Simulation summary

Within DFT-r2SCAN, BaWF8 (P-42m, No. 111) is found to have a formation energy of -3.29 eV atom⁻¹.
Within r²SCAN+D4, Bi4As2Te3 (P-3m1, No. 164) is found to have a mean atomic volume of 31.9 Å^3/atom.
Sc2Fe3Rh (R-3m, No. 166) was studied in DFT-r2SCAN, where its D_calc equals 6.53 g/cm³, its decomposition energy (negative if stable) equals 48 meV atom⁻¹, its cohesive energy (E_coh) equals 4.98 eV atom⁻¹ and its electronic DOS g(E_F) equals 0.41 per eV per atom.
Within r²SCAN+rVV10, RuPoBr6 (P2/c, No. 13) (remark: the magnetic order is undecided) is found to have a maximum local magnetic moment of 0.44 Bohr magnetons, a volume magnetization μ_0M of 0.03 T, a magnitude of the spin polarization at the Fermi level of 67 % and an energy of the lowest non-ferromagnetic order relative to the ferromagnetic state of 0.0 meV per magnetic atom.
Within DFT-r2SCAN, GdZrO4 (P21/c, No. 14) is found to have a formation energy of -3.33 eV atom⁻¹.
Within r²SCAN+U, Sr3MnO5 (P4cc, No. 103) (remark: the magnetic order is undecided) is found to have a net spin moment of 0.33 μ_B/atom.
Within DFT-r2SCAN, Hf2Mo2C3 (C2/m, No. 12) is found to have a mean atomic volume of 12.7 Å^3/atom.
Within r²SCAN+U, CoCrZrO5 (P-1, No. 2) is found to have a mean atomic volume of 10.4 Å^3/atom.
LiO2 (lithium superoxide) (R-3m, No. 166) was studied in DFT-HSE06, where its computed E_g equals 0.00 eV.
a (107)-oriented Ba3Mn2Cu4As2Te4 surface (I4/mmm, No. 139) was studied in r²SCAN+rVV10, where its surface energy per unit area equals 0.58 J/m^2.
NiAs-type cobalt(II) selenide (P63/mmc, No. 194) was studied in r²SCAN+rVV10, where its mean atomic volume equals 15.4 Å^3/atom. Experimentally, CoSe (P63/mmc) has a volume of 15.12 Å³/atom (diffraction).
Within r²SCAN+rVV10, Pb5O4 (Pbcm, No. 57) is found to have a mean atomic volume of 20.6 Å^3/atom.
Within r²SCAN+rVV10, Au2RuSe3 (Pca21, No. 29) is found to have a D_calc of 10.72 g/cm³, a decomposition energy (negative if stable) of 186 meV atom⁻¹, a cohesive energy (E_coh) of 3.86 eV atom⁻¹ and an electronic DOS g(E_F) of 0.32 per eV per atom.
Within DFT-r2SCAN, MnCoGe2 (P21/m, No. 11) is found to have a D_calc of 7.12 g/cm³, a decomposition energy (negative if stable) of 129 meV atom⁻¹, a cohesive energy (E_coh) of 3.98 eV atom⁻¹ and an electronic DOS g(E_F) of 0.35 per eV per atom.
Al2B (I4/m, No. 87) was studied in DFT-r2SCAN, where its D_calc equals 3.00 g/cm³, its decomposition energy (negative if stable) equals 250 meV atom⁻¹, its cohesive energy (E_coh) equals 4.24 eV atom⁻¹ and its electronic DOS g(E_F) equals 0.31 per eV per atom.
Ta3Al3Bi4 (Cm, No. 8) was studied in r²SCAN+rVV10, where its D_calc equals 10.01 g/cm³, its decomposition energy (negative if stable) equals 83 meV atom⁻¹, its cohesive energy (E_coh) equals 4.75 eV atom⁻¹ and its electronic DOS g(E_F) equals 0.35 per eV per atom.